BN4PSi in #146, ε_biax = +3% in the (10-10) plane by r2SCAN+D4 -> static dielectric constant 6.5
antiperovskite NSbSr3, ε_biax = -3% in the (001) plane by WC -> calculated band-gap energy 0.00 eV [measured: NSbSr3 (Pm-3m): optical gap 1.15 eV (at an unstated temperature, by diffuse reflectance, on a powder)]
BiNb4O16Sb3 in #1 by DFT (r2SCAN) -> E_form -2.27 eV per atom
SrHfIr2Al in I-4m2 by DFT (r2SCAN) -> average volume per atom 20.8 Å3/atom
AsClS in #11 by r2SCAN+D4 -> CBM effective mass 0.45 m0
In2ZnGeN4 in I-4 by r2SCAN+D3(BJ)-ATM -> average volume per atom 13.2 Å3/atom
FNaRaS in #129 by DFT (PBEsol) -> calculated direct band gap 2.896 eV
SrInFeF6 in P3m1 by DFT (PBEsol) -> average volume per atom 13.6 Å3/atom
MgSiPAs in I212121 by LDA+SOC -> CBM effective mass 0.34 m0
Al2Si in #129 by vdW-DF3-opt1 -> E_form 0.13 eV per atom
Ca3GeO5 in #215 by SevenNet-l3i5 (machine-learned potential) (remark: without LO-TO splitting) -> top zone-centre optical mode 734 cm⁻¹
Rb2PdC2 in P-3m1, on the lattice of K2PdC2 by evGW@r2SCAN -> calculated direct band gap 2.993 eV [measured: unstrained Rb2PdC2 (P-3m1): smallest direct gap 2.77 eV (powder, diffuse reflectance)]
Al2V in #191 by DFT (r2SCAN) (remark: without LO-TO splitting) -> top zone-centre optical mode 414 cm⁻¹
MgFeGa in I4mm by optB88-vdW (remark: not the ground state) -> net magnetic moment μ 0.21 μB per atom
K3Ag3Sb2 in R-3m by DFT-LDA -> calculated direct band gap 1.149 eV
AgAlMo2Ru4 in #166, -1.2% axial strain in the [0001] direction by PET-OMat-S (machine-learned potential) -> total energy per atom referenced to zero strain 1.829 meV/atom, σ (uniaxial, tension positive) -3.380 GPa
LaSbTeY in #160 by DFT (PBEsol) -> elastic stiffness constant C13 50.39 GPa, elastic stiffness constant C33 85.86 GPa, elastic stiffness constant C44 54.04 GPa, Drude plasma energy ħω_p averaged over directions 4.115 eV, Drude plasma frequency for light polarized in the basal plane 4.048 eV, ħω_p,c 4.247 eV
Ga3AlN4 in P-43m, +0.8% biaxial strain in the (001) plane by PET-OMat-S (machine-learned potential) -> total energy per atom referenced to zero strain 1.201 meV/atom, average in-plane stress (tensile positive) 2.079 GPa
AsCu2PPt2S4 in #8, under 12 GPa by DFT (r2SCAN) -> average volume per atom 15.7 Å3/atom
M'-type gadolinium tantalate, ε_biax = -2% in the (001) plane by DFT (r2SCAN) -> average volume per atom 12.3 Å3/atom [measured: unstrained GdTaO4 (P2/c): volume 12.61 Å³/atom (diffraction)]
Mg4ZnTe5 in R3m by AM05 -> CBM effective mass 0.16 m0
Se5Sn4 in #87 by DFT (r2SCAN) -> average volume per atom 27.5 Å3/atom
Ba4CuZn in P4/mmm by hybrid DFT (HSE06) -> E_form -0.05 eV per atom
Y5Ta2O12 in C2/m by r2SCAN+D3(BJ)-ATM -> E_form -3.67 eV per atom
InK5O4 in #10 by M06-2X -> calculated direct band gap 2.686 eV
Cu2LaZn2 in #139, ε_biax = +2% in the (110) plane by DFT (PBEsol) -> density of states within about 0.2 eV of the Fermi energy 0.626 states/eV per atom, total energy per atom referenced to zero strain 1.985 meV/atom, average in-plane stress (tensile positive) 0.914 GPa
GeTiZr in #129 by DFT (r2SCAN) -> average volume per atom 18.5 Å3/atom
LaO8Si2Ta in #82 by r2SCAN+rVV10 -> harmonic mean of the directional hole effective masses 1.193 m0
GaNi2Y in #166 by TPSS -> density of states within about 0.2 eV of the Fermi energy 0.593 states/eV per atom, average electron speed at the Fermi level 4.964 10⁵ m/s
CsH4K3 in #139, ε_biax = +1.6% in the (001) plane by HISS -> calculated direct band gap 3.991 eV
Sc2InAlN4 in R3m by DFT (r2SCAN) -> cell parameter a 3.145 Å, length of lattice vector c 30.75 Å, mass per unit volume 5.444 g cm⁻³, average distance from each atom to its closest neighbor 2.196 Å, shortest N nearest-neighbour distance 2.120 Å, largest N–ligand distance in the first coordination shell 2.316 Å
AsB2N in #115, under biaxial strain of +1.5% in the (001) plane, other dimensions fixed by DFT (r2SCAN) (remark: without LO-TO splitting) -> top zone-centre optical mode 846 cm⁻¹